HISS+SOC predicts that Sc₃Pd₂Zn₃(101̄0) (P6̄2m) (film thickness 11.9 Å) (remark: doubtful: it includes the strain energy of another functional's geometry) has a surface energy of 1.65 J/m². r2SCAN+D4+SOC predicts that a neutral S-site vacancy in Ga₂SSe₂ (I4₁md) (30-atom supercell, referenced to the pure elements) (remark: doubtful: it includes the strain energy of another functional's geometry) has a formation energy of 2.84 eV. vdW-DF-cx gives Ca₂LaY (P4mm) a density of states within about 0.2 eV of the Fermi level of 1.319 states/eV per atom and a mean Fermi velocity of 2.009 10⁵ m/s. PBEsol gives a neutral Cu interstitial defect in CrAs₂ (chromium diarsenide) (Pnn2) (36-atom host supercell, As-rich regime) a formation energy of 1.15 eV. rev-vdW-DF2 predicts that a neutral N-site vacancy in CaLa₂SbN (P4/mmm) (40-atom host supercell) has a density of states within about 0.4 eV of the Fermi level of 0.709 states/eV per atom. MACE-MPA-0 (machine-learned potential) predicts that Ta₂WB₆ (R3̄m) has a bulk modulus of 254 GPa. PBEsol gives AuSn₂Sb(101̄0) (R3̄m) (film thickness 4.8 Å) a mean distance to the nearest neighbour of 2.771 Å, a distance between the film's outermost nuclei of 4.986 Å and a shortest distance between two atoms of 2.678 Å. When LuVO4 (I41/amd) is measured, the band gap is 3.87 eV (luminescence excitation spectra). RS-DDH predicts that zircon-type LuVO4 (I41/amd) has a computed widest gap near the Fermi level of 5.322 eV and a computed gap between filled and empty levels of 5.322 eV. WC gives W substituting for vanadium in L10 VIr (P4/mmm) (1 out of 16) a density of states within about 0.4 eV of the Fermi level of 1.041 states/eV per atom. HISS gives As substituting for O (site 1 of 3) in NaH₃N₂C₂O₃ (P2₁/m) (1 out of 12) a computed widest gap near the Fermi level of 1.943 eV, a computed gap between filled and empty levels of 1.943 eV, a net spin moment of the cell of 1 μB and a largest spin moment on one atom of 0.248 μB. r²SCAN predicts that a neutral H interstitial defect in Pt₄S₄Se₃Te (P3m1) (36-atom host supercell) has a density of states within about 0.4 eV of the Fermi level of 0.228 states/eV per atom. LDA gives Zn₅Se₂Te₃(100) (Imm2) (film thickness 4.2 Å) a computed band gap of 2.73 eV. HSE06 gives a (100) film of K2CdSiTe4 (about 13 Å thick (on the ordered crystal's own axes), with Se for the outermost Te) a computed smallest direct gap of 2.387 eV. r²SCAN predicts that Sr₈Mg (I4/mmm) has a density of states within about 0.4 eV of the Fermi level of 1.179 states/eV per atom. PBEsol predicts that a neutral Ru vacancy in Ti5Ru2C3 (R-3m) (40-atom cell) has a density of states within about 0.4 eV of the Fermi level of 0.524 states/eV per atom. PBEsol+D3 predicts that a neutral Cd-on-Hg antisite defect in Cd₂HgSeTe₂ (Cm) (36-atom supercell, referenced to the pure elements) (remark: doubtful: it includes the strain energy of another functional's geometry) has a formation energy of -0.43 eV. rVV10 predicts that a sheet of MoVS4 (Cm) (2 layers) has a work function of 6.15 eV. r²SCAN predicts that O3-type sodium titanium disulfide(112̄0) (film thickness 6.9 Å) has a work function of 3.74 eV. r²SCAN gives Zr substituting for La (next to 4 Ag, 6 La and 4 Mg) in Mg₂La₃Ag (C2/m) (1 out of 12) a lattice constant a of 5.555 Å, a lattice constant b of 16.31 Å, a lattice constant c of 3.876 Å, a mean distance from the doped site to its 14 nearest neighbours of 3.436 Å and a change in volume per atom of -2.875 %. HSE06 gives the (110) surface of YAu4 (C2/m) (10.6 Å film) a computed band gap of 0.00 eV. WC predicts that Hf substituting for Nb in Nb₄Mo₅ (I4/mmm) (1 out of 12) has a density of states within about 0.4 eV of the Fermi level of 0.644 states/eV per atom. SevenNet-l3i5 (machine-learned potential) predicts that the (010) surface of InBiS2 (C2/m) (7.4 Å film) has a surface energy of 0.18 J/m². WC gives double perovskite MgLa₂ZrO₆(010) (film thickness 8.6 Å) (remark: doubtful: it includes the strain energy of another functional's geometry) a surface energy of 1.31 J/m². LDA predicts that a neutral Ca-on-Pt antisite in Ca3Pt2Ga9 (C2/m) (28-atom cell, from the pure elements) (remark: doubtful: it includes the strain energy of another functional's geometry) has a formation energy of 1.56 eV.